Computed values

Task: estimate the MACE-MPA-0 (machine-learned potential) result for InCrF₄ [P4̄3m].
Answer: cell volume per atom 22.5 Å³ per atom

Q: What does GGA-PBEsol give for ZrRu2N3 [I4/mmm]?
A: The cell volume per atom is 10.3 Å³ per atom.

Q: What does PET-OMat-S (machine-learned potential) give for YbNi₂SiGe [I4mm]?
A: The cell volume per atom is 15.2 Å³ per atom.

Q: What does LDA give for NbMo [Pm-3m]?
A: The cell volume per atom is 15.9 Å³ per atom.

Q: What does GGA-PBEsol give for TiSi₂O₆ [C2]?
A: The cell volume per atom is 14.7 Å³ per atom.

Task: estimate the PBE+D3(BJ) result for SbVTe4 [P-6m2].
Answer: cell volume per atom 26.7 Å³ per atom

Q: What does rVV10 give for Ta₂Si₄C₅ [R3̄m] (P = 3 GPa)?
A: The cell volume per atom is 11.4 Å³ per atom.

Q: What does RPBE give for NiTi₂ [Fm3̄m]?
A: The cell volume per atom is 17.1 Å³ per atom.
Measurements on NiTi2 (Fd-3m) find a volume of 15.11 Å³/atom (diffraction).

Q: What does PET-OMAD-S+D3(BJ) (machine-learned potential) give for MoSTe [R3m] (P = 2 GPa)?
A: The cell volume per atom is 18.6 Å³ per atom.

Task: estimate the GGA-PBEsol result for Li₂NiIn [F4̄3m].
Answer: cell volume per atom 14.3 Å³ per atom

Task: estimate the PBE+D3(BJ) result for WMoSSe₃ [P3m1] ((0001)-plane biaxial strain: +2%).
Answer: cell volume per atom 19.8 Å³ per atom

Q: What does PBE+D3(BJ) give for WMoN2Br2 [P-6m2] (at 10 GPa)?
A: The cell volume per atom is 13.4 Å³ per atom.